Simulation summary

1. Li2ThBr6 [P-31m]: MACE-MPA-0+D3(BJ) (machine-learned potential) compression modulus 15 GPa
2. Y6MoO12 [R-3], hafnium atom occupying an yttrium lattice site, on 1 of 12 sublattice sites: r²SCAN+D3(BJ) (remark: doubtful) calculated largest energy gap near the Fermi level 1.995 eV
3. MnNiF6 [R-3], (11-20)-oriented surface, 7.4 Å slab: r²SCAN+rVV10 (remark: doubtful: it includes the strain energy of another functional's geometry) specific surface energy 1.3 J m-2
4. WV2O6 [P42/mnm]: LDA DOS within ~0.4 eV of E_F 0.569 states/eV per atom, near-E_F spin polarization 60.77 %, maximum site-projected spin moment 1.633 μB; vs experimental value: ordered moment 0.9 μB (for V, neutron powder diffraction)
5. Cd3SSe2 [P31m], tellurium atom occupying a selenium lattice site (site 2 of 2), on 1 of 12 sublattice sites: r2SCAN cell length a 7.445 angstrom, lattice parameter c 7.009 angstrom, mean distance between the dopant and its 4 nearest neighbours 2.809 angstrom, relative change in mean atomic volume 1.115 %
6. CuNbO3 [P21/c]: SevenNet-0 (machine-learned potential) E_f -1.8 eV/atom
7. Ag2Cr3TaS8 [R-3m], neutral sulfur vacancy (next to 1 Ag and 3 Cr), 28-atom host supercell, chemical potentials taken from the elemental phases: PBEsol E_f 2.3 eV
8. Mg2C3 [Pnnm], (001) surface, 9.3 Å film: MS-PBEl conduction band minimum below the vacuum level 2.2 eV